Q: What does DFT (r2SCAN) give for LaRu2Ga2C (P4/mmm, tetragonal) (remark: metallic, and in good metals electrons carry most of the heat)?
A: The Pugh's ratio B/G is 1.63, the longitudinal elastic wave velocity (vl) is 5.83 km s⁻¹, the shear wave velocity is 3.39 km s⁻¹, the mean sound speed is 3.76 km s⁻¹, the Debye characteristic temperature is 443 K and the minimum phonon thermal conductivity is 1.1 W/mK.

Q: What does DFT (r2SCAN) give for SrAg9Sn2 (R-3m, rhombohedral)?
A: The Bader volume averaged over Sr sites is 19.5 Å^3, the Bader volume averaged over Ag sites is 19.8 Å^3 and the Bader volume averaged over Sn sites is 26.1 Å^3.

Q: What does r2SCAN+rVV10 give for Ba6TeSe3Cl2 (C2/m)?
A: The E_f is -2.30 eV atom⁻¹.

Task: estimate the DFT (r2SCAN) result for SrMgPt2In (I-4m2, tetragonal).
Answer: electron occupation of the 5d subshell per platinum atom 9.3, occupied Pt 5d band center relative to the Fermi level -3.15 eV, electron occupation of the 5s subshell per indium atom 1.5, occupied In 5s band center relative to the Fermi level -5.94 eV, electron occupation of the 5p subshell per indium atom 2.5 and occupied In 5p band center relative to the Fermi level -3.24 eV

Q: What does DFT (r2SCAN) give for LaYNi2 (Amm2, orthorhombic)?
A: The absorption cross section per unit volume of a small sphere in water from 400 to 700 nm is 16 μm²/μm³ and the absorption cross section per unit volume of a small sphere in water from 700 to 1350 nm is 5.9 μm²/μm³.

Q: What does DFT (r2SCAN) give for Ti2FePt (P4/mmm, tetragonal)?
A: The bare plasma frequency ωpl is 4.54 eV, the √⟨v_F²⟩ is 4.61 ×10⁵ m/s, the electrical resistivity times electron MFP is 11.6 ×10⁻¹⁶ Ω m², the smallest intraband plasma frequency is 1.98 eV, the Drude plasma energy (maximum over directions) is 5.39 eV and the resistivity × MFP along the best axis is 8.40 ×10⁻¹⁶ Ω m².

In experiments on C18H10S2 (P21/c), the volume is 10.55 Å³/atom (120 K, diffraction).
Task: estimate the r2SCAN+rVV10 result for C18H10S2 (P2_1/c, monoclinic).
Answer: atomic volume 10.2 A^3/atom

Task: estimate the DFT (r2SCAN) result for Sr2Au6Ga (Fm-3m).
Answer: atomic volume 22.4 A^3/atom